Calculated properties

As measured, PtMn3 (Pm-3m) has an ordered moment of 3 μB (for Mn, 77 K, neutron powder diffraction).
Task: estimate the PBE result for PtMn3 (Pm-3m) (remark: not the ground state).
Answer: average DOS within approximately ±0.2 eV of the Fermi level 1.212 states/eV per atom, Fermi-surface average of v$_F$ 3.579 10⁵ m/s, spin polarisation near the Fermi level 15.66 % and maximum site-projected spin moment 0.764 μB